* rock-salt AgCl (space group Fm-3m), at 2 GPa: LDA bulk modulus 80 GPa; vs experimental value: AgCl (rock salt, Fm-3m) at ambient pressure: bulk modulus = 44.19 GPa (single crystal, 293 K, adiabatic, ultrasonic pulse)
* rutile magnesium difluoride (space group P42/mnm): PBE volume 11 Å³ per atom; vs experimental value: volume = 10.87 Å³/atom (diffraction)
* P2Rh2Sr (space group I4/mmm): PBEsol phonon-limited resistivity at 300 K 32 μΩ cm
* BInPSb (space group R3m), under biaxial strain of -1.5% in the (0001) plane: PBEsol lattice constant a 3.840 Å, lattice constant c 19.70 Å, density 5.512 g/cm³, mean distance to the nearest neighbour 2.175 Å, shortest distance from P to its first shell of neighbours 1.948 Å, longest distance from P to its first shell of neighbours 1.948 Å
* orthorhombic CaCl2 (space group Pnnm): PBEsol (remark: without LO-TO splitting) highest zone-center phonon 247 cm⁻¹
* wurtzite boron monophosphide (space group P63mc), at 2 GPa: PBEsol elastic constant C13 32.71 GPa, elastic constant C33 479.0 GPa, elastic constant C44 135.0 GPa, Poisson's ratio (Hill average) 0.143, longitudinal speed of sound in a polycrystal 11.46 km/s, transverse speed of sound in a polycrystal 7.394 km/s; vs experimental value: BP (F-43m) at ambient pressure: Poisson's ratio = 0.19
* LiTe2Y (space group R-3m): PBEsol bulk modulus 36 GPa
* dolomite C2CaMgO6: PBEsol (remark: without LO-TO splitting) highest zone-center phonon 1442 cm⁻¹; vs experimental value: highest zone-centre phonon = 1441 cm⁻¹ (295 K, Raman)
* zinc-blende GaN (space group F-43m): GFN1-xTB (tight binding) volume 13 Å³ per atom; vs experimental value: GaN (P63mc): volume = 11.52 Å³/atom (diffraction)
* ordered Cs0.25Li0.75F (space group Pm-3m): optB88-vdW volume 17 Å³ per atom
* NiCuAl (space group P3m1): PBEsol volume 12 Å³ per atom
* 3R-silver indium oxide, at 4 GPa: LDA calculated smallest direct gap 1.104 eV; vs experimental value: AgInO2 (3-layer polytype, R-3m) at ambient pressure: smallest direct gap = 3.0 eV (powder, diffuse reflectance)